Simulation summary

zinc blende GaSb was studied in MACE-MPA-0 (machine-learned potential), where its atomic volume equals 29.8 A^3/atom.
Measurements on unstrained BN (F-43m) find a volume of 5.91 Å³/atom (diffraction). w-BN ((0001) biaxial strain, ε = -3%) was studied in non-SCC DFTB (tight binding), where its atomic volume equals 6.0 A^3/atom.
Experimentally, unstrained PdCu3 (Pm-3m) has a volume of 12.56 Å³/atom (diffraction). L12 PdCu3 (Pm-3m) ((001) biaxial strain, ε = -1.5%) was studied in PBEsol, where its atomic volume equals 12.1 A^3/atom.
Within PET-MAD-S 1.6 (machine-learned potential), Si6Ge3CSn2 (Cm) ((001) biaxial strain, ε = -0.75%) is found to have an atomic volume of 20.8 A^3/atom.
Within PBE+D3, BiPSe4 (Cmcm) is found to have an atomic volume of 29.6 A^3/atom.
Within PBE, La2PtAgGe2 (P-6m2) is found to have an atomic volume of 23.6 A^3/atom.
SnGe2Te3 (P-3m1) ((0001) biaxial strain, ε = +2%) was studied in r2SCAN, where its atomic volume equals 29.1 A^3/atom.
Within SevenNet-l3i5 (machine-learned potential), SrB12Si (P4/mmm) is found to have an atomic volume of 10.3 A^3/atom.
Within MACE-MPA-0 (machine-learned potential), Fe3Co3Pt2 (Pmmm) (+0.75% [100] uniaxial strain) is found to have an atomic volume of 12.8 A^3/atom.
Within PET-OMat-S (machine-learned potential), BaSrFeBiO6 (F-43m) (+1% uniaxial strain along [110]) (remark: not the ground state) is found to have an atomic volume of 14.4 A^3/atom.
Within PET-OMat-S+D3(BJ) (machine-learned potential), Ga4SeS3 (P3m1) (at 4 GPa) is found to have an atomic volume of 20.3 A^3/atom.
In the lab, LiCdPO4 (Pna21) shows a volume of 11.54 Å³/atom (diffraction). Within PBE, LiCdPO4 (I-4) is found to have an atomic volume of 13.8 A^3/atom.
Within CHGNet 0.3.0 (machine-learned potential), AlBNAs (R3m) ((0001) biaxial strain, ε = -2.25%) is found to have an atomic volume of 12.8 A^3/atom.
Within PET-OMAD-S+D3(BJ) (machine-learned potential), Ga3Al4As7 (R3m) (R3m chemical order, 29% hetero-pairs) is found to have an atomic volume of 22.2 A^3/atom.
ordered W0.75Mo0.25O3 (P4) ((001) biaxial strain, ε = -1%) was studied in PET-OMAD-S (machine-learned potential), where its atomic volume equals 13.4 A^3/atom.
In4BAsSb4 (R-3m) was studied in r2SCAN, where its atomic volume equals 24.7 A^3/atom.